Calculations on the (11-20) surface of Al5PAs3Sb in R3m (8.1 Å film) with HSE06 yield an EA of 3.98 eV.
Calculations on C15 HfFe2 in Fd-3m with PBE yield a DOS within ~0.4 eV of E_F of 0.791 states/eV per atom, a degree of spin polarisation around E_F of -7.56 % and a maximum atom-resolved spin moment of 1.915 μB.
Calculations on a neutral Se vacancy (site 1 of 2) in Mo2SSe2Te in P3m1 (24-atom cell) with PBE+D3(BJ) yield an average displacement of first-nearest-neighbor atoms away from the defect site of -0.040 Å and a displacement d_max of the most displaced host atom of 0.053 Å.
With vdW-DF-C09, we obtain for a neutral vacant potassium site in potassium hexafluororhodate(IV) in P3̄m1 (27 atoms/cell) a DOS within ~0.4 eV of E_F of 0.551 states/eV per atom, a degree of spin polarisation around E_F of -66.89 %, a net spin magnetization integrated over the cell of 4 μB and a maximum atom-resolved spin moment of 0.810 μB.
Calculations on the (110) surface of TiHfCN in P4/mmm (4.4 Å film) with PBEsol (remark: doubtful: it includes the strain energy of another functional's geometry) yield an E_surf of 1.98 J m⁻².
Calculations on the neutral oxygen interstitial in BiSb₃Se₆ in Cm (30-atom supercell, elemental reference states) with LDA (remark: doubtful: it includes the strain energy of another functional's geometry) yield a formation enthalpy of -0.50 eV.
Calculations on BST 50/50 in R3m with PBEsol yield a calculated max. energy gap near E_F of 2.050 eV and a calculated energy of the lowest unoccupied state relative to the highest occupied state of 2.050 eV. Experiment gives Ba0.5Sr0.5TiO3 (alloy, Pm-3m) an optical gap of 3.2 eV (film, spin-coated at 8000 rpm on Si, annealed at 850 C, Tauc plot from reflectance).
With HSE06@PBE, we obtain for the (001) scrutinyite-type tin(IV) oxide surface (7.9-Å-thick slab) a calculated minimum vertical band gap of 1.925 eV. Measurements on SnO2 (Pbcn) find a band gap of 3.74 eV (film, optical transmission).
With r²SCAN, we obtain for a neutral tin-on-germanium antisite in SnSi₃Ge₄ in P4̄3m (32 atoms/cell) a calculated max. energy gap near E_F of 0.442 eV and a calculated energy of the lowest unoccupied state relative to the highest occupied state of 0.442 eV.
Calculations on a neutral hafnium interstitial in zinc-blende hafnium(IV) carbide in F4̄3m (hafnium-rich, 32 atoms/cell) with PBE (remark: doubtful: it includes the strain energy of another functional's geometry) yield a formation enthalpy of 3.26 eV.
Calculations on a cadmium dopant on a gallium site in zinc-blende gallium monoarsenide in F4̄3m (sublattice concentration 1/16) with PBE (remark: doubtful) yield a ΔE_sub of 0.98 eV.
Calculations on scandium(III) oxide in Pbcn with PBE yield a calculated E_g of 3.58 eV. In the lab, Sc2O3 (Ia-3) shows a band gap of 6.0 eV (approximate).